Comparing methods with experiment: static dielectric constant

BeAlSiO4(OH) (P21/c)
- calculated, PBEsol: 6.85
- calculated, PBE: 6.96
- calculated, LDA: 6.74
- measured: 6.64 (a mean over directions, by parallel-plate capacitance, on a single crystal)

K2S3O6 (Pnma)
- calculated, r2SCAN: 5.56
- measured: 5.7 (293 K, at 1.8 MHz)

YAG (Y3Al5O12)
- calculated, PBEsol: 11.7
- calculated, PBE: 12.5
- calculated, LDA: 11.1
- measured: 10.6 (garnet, single crystal, 289 K, at 20.2 GHz)
- measured: 10.8 (garnet, ceramic)

2H-MoSe2 (P63/mmc)
- calculated, PBEsol: 13.8
- calculated, LDA: 14.6
- calculated, HSE06: 10.9
- measured: 20 (in the basal plane)

2H ε-GaSe
- calculated, r²SCAN and r²SCAN+rVV10: 8.97
- calculated, r²SCAN+rVV10: 9
- measured: 9.8 (in the basal plane, infrared channel spectra)

Ca2P2O7 (P21/c)
- calculated, r2SCAN: 8.32
- measured: 7.8 (α, ceramic, microwave frequency)

cubic double perovskite Sr2AlNbO6
- calculated, PBEsol: 28.08
- calculated, PBE: 31.1
- calculated, PBE0: 26.9
- measured: 31 (ceramic, microwave frequency)
- measured: 19 (ceramic, at 8.3 GHz, sintered in oxygen)

YAlO3 (Pnma)
- calculated, PBE0: 16.6
- calculated, HSE06: 16.6
- calculated, LDA: 16.2
- measured: 16 (orthorhombic, at 1 MHz)

β-MgMoO4 (C2/m)
- calculated, r²SCAN0: 6.9
- calculated, r2SCAN: 7.08
- calculated, HSE06: 7.2
- measured: 7.07 (ceramic, microwave frequency)
- measured: 7 (polycrystal, microwave measurement)

PbI2 (P-3m1)
- calculated, LDA: 16.9
- measured: 20.8 (at 0.5-1 MHz)

CaMgSi2O6 diopside
- calculated, LDA: 8.223
- calculated, PBE0: 8.11
- calculated, HSE06: 8.1
- measured: 8.6 (diopside)
- measured: 8.3 (monoclinic C2/c, ceramic, at 8-12 GHz, corrected for porosity)
- measured: 7.16 (diopside, 60 Hz, 250 mesh powder in liquid, powder in dielectric liquid)

PbGeTeO6 (P312)
- calculated, PBEsol: 16.97
- calculated, r2SCAN: 16.92
- measured: 21 (trigonal layered, ordered Ge/Te octahedra, ceramic, along c, 300 K, dielectric measurement)

Gd2O3 (Ia-3)
- calculated, PBEsol: 15.5
- measured: 16
- measured: 11 (bixbyite)
- measured: 17

wolframite-type ZnWO4
- calculated, PBEsol: 18.9
- calculated, r2SCAN: 17.79
- calculated, PBE0: 18.1
- measured: 16.6
- measured: 15 (microwave permittivity)

tremolite Ca2Mg5Si8O22(OH)2
- calculated, PBEsol: 7
- calculated, LDA: 6.86
- calculated, PBE: 7.13
- measured: 8 (tremolite, 298 K)
- measured: 7.6 (tremolite)

malayaite (CaSnSiO5)
- calculated, HSE06: 16.5
- calculated, r2SCAN: 18.2
- calculated, BLYP: 18.8
- measured: 11.4 (polycrystal, microwave dielectric measurement)